Computed values

Ga2RuNiY (I-4m2)
functional: r²SCAN
remark: metallic, and in good metals electrons carry most of the heat
B/G ratio: 2.75
longitudinal wave velocity: 4.90 km/s
shear wave velocity: 2.43 km/s
average speed of sound: 2.72 km/s
TD: 315 K
lower limit of lattice thermal conductivity: 0.82 W/mK

C24H22ClNO3 (P1)
functional: r2SCAN+rVV10
electron band mass: 29.00 mₑ

GaAg2Se3 (Cc)
functional: r2SCAN+rVV10
mean net atomic charge of Ag from Bader analysis: 0.36 e
mean net atomic charge of Ga from Bader analysis: 1.06 e
mean net atomic charge of Se from Bader analysis: -0.59 e

Zn3Pt2 (C2/m)
functional: r²SCAN
mean net atomic charge of Pt from Bader analysis: -0.82 e
mean net atomic charge of Zn from Bader analysis: 0.54 e

chalcopyrite CuBS2
functional: r²SCAN
bandgap (r2SCAN, SOC not included): 1.95 eV
observed: optical gap 3.61 eV (at an unstated temperature, by diffuse reflectance, on a powder)

In4Au2La3 (C2/m)
functional: r²SCAN
bare plasma frequency ωpl: 2.29 eV
√⟨v_F²⟩: 3.02 ×10⁵ m/s
product of resistivity and mean free path: 31.1 ×10⁻¹⁶ Ω m²
smallest intraband plasma frequency: 1.94 eV
plasma frequency along the direction where it is highest: 2.65 eV
ρλ product along the best axis: 23.1 ×10⁻¹⁶ Ω m²

disilicon tritelluride (Si2Te3) (P-31m)
functional: r2SCAN+rVV10
Si 3p orbital occupancy per atom: 2.5
Te 5s orbital occupancy per atom: 1.8
DOS-weighted average of E − EF over occupied Te 5s states: -11.35 eV
Te 5p orbital occupancy per atom: 4.1
DOS-weighted average of E − EF over occupied Te 5p states: -3.07 eV

Ga3Zn4Sr2Si (P-4m2)
functional: r²SCAN
Im ε_inter at ħω = 3 eV: 16
Im ε_inter at ħω = 5 eV: 5.5

SnAgMg6 (P4/mmm)
functional: r²SCAN
enthalpy of formation: -0.10 eV atom⁻¹

Bi4In2Ra3 (C2/m)
functional: r2SCAN+rVV10
mean net atomic charge of Ra from Bader analysis: 1.31 e
mean net atomic charge of In from Bader analysis: 0.20 e
mean net atomic charge of Bi from Bader analysis: -1.08 e

ZrRh2Sr4O9 (P321)
functional: r²SCAN
computed smallest direct band-gap energy Eg,dir: 2.40 eV

FeHf2As2 (P63/mmc)
functional: r²SCAN
nearest-neighbour bond length d(Fe–As): 2.33 angstrom
nearest-neighbour bond length d(Hf–As): 2.73 angstrom

NpFr2F6 (P-3m1)
functional: r2SCAN shifted to the HSE06 gap
direct absorption onset at α = 1 μm⁻¹: 7.57 eV
computed absorption onset energy minus bandgap: 3.42 eV
direct absorption onset at α = 10 μm⁻¹: 8.01 eV
optical absorption coefficient for vertical transitions at a wavelength of 589 nm: 0.00 per μm
limiting efficiency of a 0.5-micrometre-thick solar cell based on the direct absorption spectrum: 0.0 %

CrV3P6O24 (R3)
functional: r2SCAN+U shifted to the HSE06 gap
computed absorption onset energy minus bandgap: 0.01 eV
direct absorption onset at α = 10 μm⁻¹: 2.06 eV
optical absorption coefficient for vertical transitions at a wavelength of 589 nm: 12 per μm
limiting efficiency of a 0.5-micrometre-thick solar cell based on the direct absorption spectrum: 23.1 %

neodymium(III) arsenate (NdAsO4) (P21/c)
functional: r2SCAN shifted to the HSE06 gap
remark: 4f levels left out
direct absorption onset at α = 1 μm⁻¹: 6.60 eV
computed absorption onset energy minus bandgap: 0.36 eV
direct absorption onset at α = 10 μm⁻¹: 7.12 eV
optical absorption coefficient for vertical transitions at a wavelength of 589 nm: 0.00 per μm
limiting efficiency of a 0.5-micrometre-thick solar cell based on the direct absorption spectrum: 0.0 %

InCl3 (C2/m)
functional: r2SCAN+rVV10
electron m* at 12° relative to [101]: 0.53 mₑ
electron m* at 11° relative to [10−1]: 0.57 mₑ
me* along b: 0.59 mₑ

BiInCa2As (P21/m)
functional: r2SCAN+rVV10
mean atoms-in-molecules (AIM) basin volume for Ca: 15.4 Å³
mean atoms-in-molecules (AIM) basin volume for In: 26.0 Å³
mean atoms-in-molecules (AIM) basin volume for Bi: 42.1 Å³
mean atoms-in-molecules (AIM) basin volume for As: 41.6 Å³

GdBiO2Br2 (P4mm)
functional: r2SCAN+rVV10
mean net atomic charge of Gd from Bader analysis: 2.12 e
mean net atomic charge of Bi from Bader analysis: 1.88 e
mean net atomic charge of O from Bader analysis: -1.30 e
mean net atomic charge of Br from Bader analysis: -0.70 e

AlZn3Sr4 (Pmm2)
functional: r²SCAN
elastic constant C11: 61.0 GPa
elastic constant C12: 17.1 GPa
elastic constant C13: 15.8 GPa
elastic constant C22: 39.3 GPa
elastic constant C23: 24.9 GPa
elastic constant C33: 36.4 GPa

magnesium manganese(III) oxide (MgMn2O4) (Cc)
functional: r2SCAN+U
effective hole mass along the crystallographic c axis: 1.5 mₑ
mh* (∥ b): 3.5 mₑ

Ba3Pt4Sn4 (I-43m)
functional: r²SCAN
nearest-neighbour bond length d(Pt–Sn): 2.62 angstrom
nearest-neighbour bond length d(Ba–Pt): 3.45 angstrom

Pd3Sr (R-3m)
functional: r²SCAN
unscreened Drude plasma energy: 2.85 eV
smallest principal value of unscreened ħω_p: 2.18 eV
lowest plasmon energy: 8.71 eV
localized surface plasmon resonance quality factor −ε1/ε2 at 633 nm: 0.18
solar energy absorption of an opaque layer: 42 %
visible transmittance T_vis at a film thickness of 10 nm: 27 %

InPt4Ce (F-43m)
functional: r²SCAN
remark: metallic, and in good metals electrons carry most of the heat
B/G ratio: 2.64
longitudinal wave velocity: 4.15 km/s
shear wave velocity: 2.08 km/s
average speed of sound: 2.34 km/s
TD: 263 K
lower limit of lattice thermal conductivity: 0.66 W/mK

AgAl3(BO3)4 (R32)
functional: r²SCAN
enthalpy of formation: -2.51 eV atom⁻¹